DFT results

HfTiSi2 in R-3m by DFT-PBE -> calculated band gap 0.00 eV
Ru$_3$RhCo$_2$Al$_6$ in Cmmm, orthorhombic, +1.6% biaxial strain in the (001) plane by DFT-PBEsol -> volume 12.9 Å³/atom
Sr$_2$InVO$_6$ in P4/mmm, tetragonal by DFT-PBEsol -> volume 12.7 Å³/atom
SnHgSeTe in R3m, rhombohedral by DFT (LDA) -> lowest optical phonon at the zone centre (negative if imaginary) 71.66 cm⁻¹
Rb$_4$SnS$_4$ in P$\bar{4}$3m, cubic by PBE0@PBE -> calculated smallest direct gap 3.916 eV
Sn$_3$PO$_4$F$_3$ in R3, rhombohedral by LAK -> electron effective mass 0.85 m_e
Cs$_6$OBr$_4$ in R$\bar{3}$c, rhombohedral, -0.8% biaxial strain in the (0001) plane by PET-OMAD-S (machine-learned potential) -> energy relative to the unstrained cell 0.365 meV/atom, mean in-plane stress, positive in tension -0.181 GPa
cubic strontium titanate, +2% uniaxial strain along [001], other dimensions held by DFT (r2SCAN) (remark: without LO-TO splitting) -> highest zone-center phonon 528 cm-1 [lab value: unstrained SrTiO3 (cubic perovskite, Pm-3m): highest zone-centre phonon = 546.1 cm⁻¹ (single crystal, 300 K, FTIR reflectivity)]